Calculated properties

Formula & Symmetry & System & Method & Result & observed \\
\hline
Mg2BiAsO6 & Cmcm & - & PBEsol & maximum zone-centre phonon frequency ω$_{max}$ of the modelled cell 911.8 cm^-1 & - \\
Br3 Cl2 Cs2 I1 Sn2 & Amm2, No. 38 & - & LDA & maximum zone-centre phonon frequency ω$_{max}$ of the modelled cell 150.1 cm^-1 & - \\
cuprous chromite & Cmcm, No. 63 & +1.5% uniaxial strain parallel to [100] & PBEsol & maximum zone-centre phonon frequency ω$_{max}$ of the modelled cell 719.0 cm^-1; largest local magnetic moment (spin contribution) 2.403 μ_B; energy difference ΔE with respect to the unstrained lattice 1.502 meV per atom; uniaxial stress (tension positive) 3.058 GPa & unstrained CuCrO2 (R-3m): ordered moment 2.8 μB (single crystal, for Cr, 5 K, neutron diffraction) \\
Cd2 Pb4 S3 Se3 & C2, No. 5 & - & SevenNet-0 (machine-learned potential) & maximum zone-centre phonon frequency ω$_{max}$ of the modelled cell 202.7 cm^-1 & - \\